At the r²SCAN level, a two-dimensional (2D) nanosheet of TbLaTe6 (+0.8% biaxial strain in its plane) shows a calculated band gap of 0.00 eV.
According to GGA-PBEsol, ordered PbCl0.4Br1.6 (space group P4/n, #85) (on the lattice of Ba5Cl2Br8) has a calculated band gap of 2.56 eV.
At the r²SCAN level, ordered AlSe0.25S0.75 (space group P-3m1, #164) (P-3m1 order with 17% unlike pairs) shows a calculated band gap of 1.58 eV.
At the rSCAN level, WMoTe4 (space group P-6m2) shows a calculated band gap of 0.84 eV.
At the HSE level, In4Ga3P6As (space group Cm, #8) shows a calculated band gap of 1.59 eV.
According to GGA-PBE, LaNi3Pb2 (space group P6/mmm) (at 4.5 GPa) has a calculated band gap of 0.00 eV.
According to HSE06@PBE, ordered Cd0.25Zn0.75O (space group Cm, #8) (+2% uniaxial strain along [100], other dimensions held) has a calculated band gap of 1.82 eV. Experimentally, Cd0.25Zn0.75O (alloy, P63mc) has a band gap of 2.46 eV (film, near-band-edge luminescence).
According to GGA-PBEsol, InGaAlSb3 (space group Imm2) (+1.5% shear strain between [010] and [100]) has a calculated band gap of 0.15 eV.
At the HSE06@PBE level, ordered CdSe0.5Te0.5 (space group P3m1, #156) (at 4 GPa) shows a calculated band gap of 1.10 eV.
At the HSE06@PBE level, double perovskite Ba2YNbO6 (-0.75% biaxial strain in the (110) plane) shows a calculated band gap of 4.81 eV. Measurements on unstrained Ba2YNbO6 (Fm-3m) find a band gap of 3.8 eV (powder, diffuse reflectance).
At the HSE06@PBE level, Sn3ZnO4 (space group Cm) shows a calculated band gap of 2.09 eV.
At the PBE0@PBE level, cinnabar-type HgTe (at 0.5 GPa) shows a calculated band gap of 1.54 eV. When HgTe (F-43m) at ambient pressure is measured, the band gap is 0 eV (a semimetal, at an unstated temperature).
According to PBE+D3(BJ), TaMo3Se5Te3 (space group Pm) has a calculated band gap of 0.00 eV.
According to revPBE, AgIn2Sn2 (space group I4mm) (-2.25% biaxial strain in the (001) plane) has a calculated band gap of 0.00 eV.
At the LDA level, PbBrI (space group R3m, #160) (+2.4% biaxial strain in the (0001) plane, other dimensions held) shows a calculated band gap of 2.24 eV.
According to HSEsol, ordered Ba0.5Ca0.5TiO3 (space group Cmcm, #63) (on the lattice of SrCaTi2O6) has a calculated band gap of 3.41 eV.
According to B3LYP, cubic BSb has a calculated band gap of 1.94 eV.
At the GFN1-xTB (tight binding) level, 3R-WS2 (space group R3m, #160) (-1.5% biaxial strain in the (0001) plane) shows a calculated band gap of 1.82 eV. In experiments on unstrained WS2 (3R, R3m), the optical gap is 2.07 eV.
According to HSE06@PBE, corundum-type Mg4Ta2O9 (space group P-3c1, #165) (+3% biaxial strain in the (11-20) plane) has a calculated band gap of 6.16 eV.
At the r²SCAN level, beta-Si3N4 (started as P63/m) shows a calculated band gap of 4.97 eV. Measurements on Si3N4 (c (cubic), Fd-3m) find a band gap of 4.8 eV.
At the rev-vdW-DF2 level, Pt2GaBi (space group Pmmn) (-1% biaxial strain in the (001) plane) shows a calculated band gap of 0.00 eV.
According to r2SCAN+D3(BJ), MnC2O6 (space group P21/c, #14) (spins ferromagnetic) (remark: doubtful) has a calculated band gap of 2.10 eV.
According to GGA-PBE, SrFe2P2 (space group I4/mmm, #139) (on the lattice of SrFe2As2) has a calculated band gap of 0.00 eV. When unstrained SrFe2P2 (I4/mmm) is measured, the band gap is 0 eV (a metal, no gap).
According to r²SCAN, Ti2CN (space group P3m1, #156) has a calculated band gap of 0.00 eV.